Computed values

At the BLYP level, RbCoF3 (Pm-3m) (remark: without LO-TO splitting) shows an ω_max(Γ) of 311 cm⁻¹. Measurements on RbCoF3 (Pm-3m) find a highest zone-centre phonon of 372.6 cm⁻¹ (infrared reflectivity fit).
According to HSE06+D3, BiAgP2S6 (P-1) has a calculated smallest direct gap of 2.17 eV. When it is measured, the band gap is 1.7 eV (powder, 295 K, diffuse reflectance).